First-principles data

Q: What does HSE06 give for AlNbO4 in F-43m?
A: The calculated direct band gap is 6.622 eV, the G_Hill is 22.96 GPa, the Hill-averaged Young's modulus is 64.13 GPa, the elastic stiffness constant C11 is 122.4 GPa, the elastic stiffness constant C12 is 93.33 GPa and the elastic stiffness constant C44 is 31.23 GPa.

Task: estimate the HSE06 result for As2STeSe in P2/m (on the lattice of Sb2STeSe).
Answer: calculated direct band gap 0.684 eV

Task: estimate the evGW0@PBEsol result for InNbO3 in P4mm, no. 99.
Answer: calculated direct band gap 3.042 eV

Task: estimate the HSE06 result for AgAlSe2 in P-4m2, no. 115.
Answer: calculated direct band gap 1.833 eV
Measurements on AgAlSe2 (I-42d) find a band gap of 2.55 eV.

Q: What does GW (G0W0 from r2SCAN) give for CaIn2O4 in Cmcm, no. 63?
A: The calculated direct band gap is 3.347 eV.
Measurements on CaIn2O4 (Pnma) find a band gap of 3.2 eV (powder, approximate, RuO2-loaded photocatalyst).

Q: What does BEEF-vdW give for Pb2S3 in C2/m (remark: doubtful)?
A: The calculated direct band gap is 0.392 eV.

Task: estimate the optB86b-vdW result for Sr2HgI4 in R-3m, no. 166 (using the Ca2HgI4 cell parameters).
Answer: calculated direct band gap 3.080 eV

Task: estimate the HSE06 result for AgCuIn2Te4 in I-4, no. 82 (under 2 GPa).
Answer: calculated direct band gap 1.103 eV

Q: What does MGGAC give for K2CdGeSe4 in I-42m, no. 121?
A: The calculated direct band gap is 2.822 eV.

Task: estimate the HSE06 result for Sn6SeTe5 in C2/m, no. 12.
Answer: calculated direct band gap 0.238 eV

Task: estimate the DD-r2SCANH result for ilmenite CdSnO3 in R-3, no. 148 ([11-20] axis strained uniaxially by +1.5%).
Answer: calculated direct band gap 3.744 eV
In the lab, unstrained CdSnO3 (ilmenite, R-3) shows a band gap of 3.07 eV.

Q: What does WC give for SiGeO4 in P1, no. 1 (under 2 GPa)?
A: The calculated direct band gap is 4.509 eV.

Q: What does LDA give for Ge2SeTe in R3m, no. 160 (+3% [1-100] uniaxial strain, lateral dimensions fixed)?
A: The calculated direct band gap is 0.892 eV.

Q: What does HSE06 give for delafossite AgAlO2 in R-3m, no. 166 (under 6 GPa)?
A: The calculated direct band gap is 4.151 eV.

Q: What does MN15 give for Fe2Al3Ga in C2?
A: The calculated direct band gap is 2.700 eV.

Q: What does SCAN0 give for Al2PSb in P3m1?
A: The calculated direct band gap is 1.858 eV.